formula, symmetry, case, functional, remark, result, experiment
Co6 Li1 P4, "P-6m2, #187", -, DFT-PBE, -, unit-cell edge length a 6.535 Å; lattice constant c 3.330 Å; volumetric mass density 6.532 g cm⁻³; average nearest-neighbor distance ⟨dNN⟩ 2.259 Å; shortest center-to-vertex distance in the Co coordination polyhedron 2.176 Å; distance from Co to its farthest first-shell neighbor 2.617 Å, -
MgGeO3, C2/m, "+3% biaxial strain in the (001) plane, other dimensions held", SevenNet-l3i5 (machine-learned potential), -, energy relative to the unstrained structure 10.11 meV per atom; ⟨σ∥⟩ (tension positive) 4.731 GPa, -
ZnO, P42/mnm, -, DFT-PBEsol, doubtful: it includes the strain energy of another functional's geometry, E − EZB 24.29 meV per atom, -
Ge1 Hf1 O8 Zr2, "C222, #21", -, DFT-PBEsol, -, calculated energy gap 3.72 eV, -
Pb1 S4 Sn3, "R-3m, #166", at 4.5 GPa, DFT-HSE06, "doubtful: the step to a band edge, which was taken from another method's bands, may not hold here", calculated energy gap 0.00 eV, -
S1 Se3 Sn4, "Pm, #6", at 2 GPa, rev-vdW-DF2, -, unit-cell edge length a 4.301 Å; cell length b 4.128 Å; lattice constant c 11.36 Å; volumetric mass density 6.125 g cm⁻³; average nearest-neighbor distance ⟨dNN⟩ 2.724 Å; mean distance between the tin site and the 3 closest atoms 2.773 Å, -
Fe2PtNi, Cmmm, +3% biaxial strain in the (010) plane, EAM (force field), -, volume per atom 11.8 Å^3/atom, -
Hf3Si3N8, Imm2, at 4 GPa, DFT (LDA), -, volume per atom 10.7 Å^3/atom, -
Bi2 Se1 Te2, -, "isolated sheet, +2.4% biaxial strain in its plane", PBE0@PBE, -, electron affinity 4.49 eV, -
Hf2 Mo1 Ru3 Si3, "Amm2, #38", -, PET-OMAD-S (machine-learned potential), -, GH 103.8 GPa; Young's modulus E in the Hill approximation 268.1 GPa; isotropic Poisson ratio (VRH) 0.291; vL (polycrystal) 5.794 km/s; S-wave velocity of the polycrystalline material 3.143 km/s; Debye temperature (elastic) 425.7 K, -
As1 Ni1 Se3, "C2/m, #12", -3.6% biaxial strain in the (001) plane, rev-vdW-DF2, -, volume per atom 20.6 Å^3/atom, -
Al1 Nb1 Ru2, "P4/mmm, #123", -, DFT-PBEsol, -, volume per atom 14.6 Å^3/atom, Al1 Nb1 Ru2 (Fm-3m): volume 14.43 Å³/atom (diffraction)
Sb2 Se1 Te2, -, "isolated sheet, -1.5% biaxial strain in its plane", DFT-PBEsol, -, average nearest-neighbor distance ⟨dNN⟩ 2.922 Å; thickness d from the bottommost to the topmost atom 7.334 Å; shortest center-to-vertex distance in the Sb coordination polyhedron 2.789 Å; distance from Sb to its farthest first-shell neighbor 3.121 Å, -
lead iron tantalate, "P4/mmm, #123", -, DFT-PBE, -, magnetization M 0.41 Bohr magnetons per atom, -
Fe1 Ga1 O3, "R32, #155", -2.4% biaxial strain in the (11-20) plane, DFT-PBE, not the ground state, magnetization M 0.99 Bohr magnetons per atom, "unstrained Fe1 Ga1 O3 (orthorhombic Pc2_1n, Pna21): saturation moment per atom 0.09 μB (ceramic, 5 K, vibrating sample magnetometry)"
copper gallium oxide, "P3m1, #156", -, PW91, doubtful: it includes the strain energy of another functional's geometry, formation energy -1.15 eV/atom, -